Calculated properties

| Formula | Symmetry | Case | measured | Method | Remark | Result |
|---|---|---|---|---|---|---|
| La2NiSnO6 | P21/c | FM state | - | PBEsol+U | - | magnetic moment per atom 0.20 μB/atom |
| Cd2SeTe | R3m | under biaxial strain of +2% in the (0001) plane | - | revPBE+D3(BJ) | - | lowest q = 0 optical phonon frequency ν_opt (minus sign if imaginary) 27.04 1/cm |
| InGaSbBi | R3m | - | - | DFT (PBEsol) | - | volume per atom 33.3 Å³ per atom |
| Ge2CO6 | C222 | - | - | DFT (PBE) | - | calculated density 3.484 g/cc; mean distance to the closest neighbouring atom 1.552 Å; cell length a 5.082 Å; unit-cell edge length b 8.589 Å; unit cell dimension c 5.532 Å; mean distance d_avg of the 4 nearest atoms from the Ge site 1.754 Å |
| Cu3Se2 | P4mm | - | Cu3Se2 (P-421m): formation enthalpy -94.6 kJ/mol (powder, 298.15 K, EMF) | SCAN | doubtful: it includes the strain energy of another functional's geometry | enthalpy of formation -0.11 eV per atom |
| Sn2CGe | P3m1 | - | - | DFT (PBE) | - | enthalpy of formation 0.65 eV per atom |
| LiInCl2 | P4/mmm | - | - | PET-OMat-S (machine-learned potential) | - | lowest q = 0 optical phonon frequency ν_opt (minus sign if imaginary) -166.3 1/cm |
| dicalcium nitride hydride | P-3m1 | - | - | DFT (r2SCAN) | - | calculated band gap 1.93 eV |
| HfTiCl8 | P2 | - | - | DFT (r2SCAN) | doubtful | directional harmonic mean hole mass ⟨1/mh*⟩⁻¹ 2.014 mₑ |
| NbPtS4 | P2/m | keeping the VPtS4 lattice | - | PBE+rVV10L | - | near-Fermi-level density of states (DOS, window half-width ≈ 0.2 eV) 0.626 states/eV per atom |
| rock-salt lithium chloride | Fm-3m | - | static permittivity 11.8 (single crystal, 293 K, at 1 kHz) | DFT (PBEsol) | - | static k value 11.5 |
| InGaPSb | Pmm2 | -1.2% biaxial strain in the (100) plane | - | SevenNet-0 (machine-learned potential) | - | volume per atom 27.7 Å³ per atom |
| CuSiP2 | I-42d | under biaxial strain of -1.2% in the (001) plane | - | DFT (PBE) | - | near-Fermi-level density of states (DOS, window half-width ≈ 0.2 eV) 0.556 states/eV per atom; total energy per atom referenced to zero strain 1.806 meV per atom; average in-plane stress (tensile positive) -1.256 GPa |
| SnCdSe2 | - | 2D sheet, uniaxially strained by +1.5% along a shortest lattice vector | - | HSE06@PBE | - | calculated direct band gap 2.242 eV |
| β-caesium chloride | - | - | volume 43.24 Å³/atom (diffraction) | PET-MAD-S 1.6 (machine-learned potential) | - | volume per atom 42.6 Å³ per atom |
| WVS4 | - | 2D sheet | - | DFT (PBE) | - | enthalpy of formation -0.83 eV per atom |